Simulation summary

SrBeAsH [P4/nmm] was studied in r2SCAN meta-GGA, where its magnetization M equals 0.00 μ_B/atom. Experimentally, ThO2 (Fm-3m) has an electronic permittivity of 4.7 (295 K, infrared ellipsometry) and a refractive index of 2.1113 (at 589 nm). Within an independent-particle absorption spectrum (r2SCAN, shifted to HSE06's gap), fluorite ThO2 is found to have an ε∞ (IPA) of 4.17, a long-wavelength birefringence in the independent-particle approximation of 0.000, a long-wavelength refractive index (IPA) of 2.04, a birefringence Δn at 589 nm for a photon energy below the direct gap of 0.000, a refractive index at 589 nm (for photon energies below the direct gap) of 2.07 and a variation of the optical absorption onset with polarisation of 0.00 eV.